Calculated properties

When L12 Pt3Pd is calculated with r2SCAN meta-GGA, the bulk modulus B is 252 GPa.

We ran PET-OMat-S (machine-learned potential) on monoclinic MnCoB2 (manganese cobalt boride) (No. 11) and found that its bulk modulus B is 258 GPa.

When trigonal PbSi5C3Ge3 (No. 156) is calculated with PET-OMAD-S (machine-learned potential), the bulk modulus B is 100 GPa.

When Ga3As2Sb (Imm2) is calculated with PET-OMat-S (machine-learned potential), the bulk modulus B is 53 GPa.

When monoclinic ordered MgIn0.5Ga0.5AlO4 (No. 6) is calculated with MACE-MPA-0 (machine-learned potential), the bulk modulus B is 163 GPa.

When cubic perovskite AlYO3 is calculated with GGA-PBE, the bulk modulus B is 201 GPa. Measurements on AlYO3 (Pnma) find a bulk modulus of 192 GPa (isothermal equation of state from diffraction to 8.8 GPa).

We ran MACE-MPA-0 (machine-learned potential) on orthorhombic Au-In compound AuIn3 (No. 71) and found that its bulk modulus B is 41 GPa.

When orthorhombic ordered Sc0.6Al0.4N (No. 71) is calculated with GGA-PBEsol, the bulk modulus B is 227 GPa.